Simulation summary

C<sub>4</sub>H<sub>5</sub>N<sub>3</sub>Te (No. 2) was studied in HSE06+D3(BJ), where its average volume per atom equals 11.5 Å³/atom.

AgBSi<sub>4</sub>N<sub>4</sub> (No. 215) was studied in BLYP, where its average volume per atom equals 30.7 Å³/atom.

Within PET-OMat-S (machine-learned potential), Rb<sub>4</sub>HfS<sub>4</sub> (No. 121) (at 1 GPa) is found to have an average volume per atom of 40.8 Å³/atom.

Pt<sub>5</sub>AgSi (No. 123) was studied in optB88-vdW, where its average volume per atom equals 16.2 Å³/atom.

Within DFT-PBEsol, Sr<sub>3</sub>Ca<sub>3</sub>HfO<sub>8</sub> (No. 12) is found to have an average volume per atom of 15.7 Å³/atom.

Ga<sub>2</sub>S<sub>3</sub> (No. 167) was studied in DFT-PBEsol, where its average volume per atom equals 18.0 Å³/atom. When Ga2S3 (Cc) is measured, the volume is 21.34 Å³/atom (294 K, diffraction).

Within PET-OMat-S (machine-learned potential), kesterite Cu2ZnGeS4 is found to have an average volume per atom of 19.0 Å³/atom.

Within DFT (r2SCAN), TaV<sub>7</sub> (No. 139) (at 4 GPa) is found to have an average volume per atom of 13.6 Å³/atom.

CaAgTe<sub>2</sub> (No. 123) was studied in r2SCAN-L, where its average volume per atom equals 29.0 Å³/atom.

Within MACE-MPA-0 (machine-learned potential), ZnFe2CrO6 (R3) is found to have an average volume per atom of 10.5 Å³/atom.

Within DFT (r2SCAN), Hf<sub>3</sub>B<sub>2</sub>N (No. 164) (+1.2% uniaxial strain along [0001]) is found to have an average volume per atom of 13.2 Å³/atom.

PtTe2 (P-3m1) (-2% biaxial strain in the (0001) plane) was studied in hybrid DFT (HSE06), where its average volume per atom equals 25.8 Å³/atom. In the lab, unstrained PtTe2 (P-3m1) shows a volume of 24.43 Å³/atom (diffraction).

RuNi<sub>7</sub>Si<sub>8</sub> (No. 8) was studied in GFN1-xTB (tight binding) (remark: doubtful: it relaxed to a cell whose proportions differ from the given one's by over 8%), where its average volume per atom equals 14.1 Å³/atom.

Hf<sub>5</sub>PbSe<sub>8</sub> (No. 12) (-1% biaxial strain in the (100) plane) was studied in rVV10, where its average volume per atom equals 23.8 Å³/atom.

Within hybrid DFT (HSE06), Mo<sub>2</sub>TiVO<sub>8</sub> (No. 65) (remark: not the ground state) is found to have an average volume per atom of 10.5 Å³/atom.

Mn2RuGa (P4/mmm) was studied in MS2 (remark: not the ground state), where its average volume per atom equals 12.6 Å³/atom.